PET-OMat-S+D3(BJ) (machine-learned potential) gives InP (biaxial ε_∥ = -1%, (001) plane) a volume of 25.3 Å³ per atom. As measured, unstrained InP (F-43m) has a volume of 25.41 Å³/atom (diffraction).

PBE gives ordered Si1.5Ge1.5N4 (Pm) (biaxial ε_∥ = -0.5%, (001) plane) an energy relative to the unstrained cell of 0.766 meV/atom and a mean in-plane stress, positive in tension of -1.979 GPa.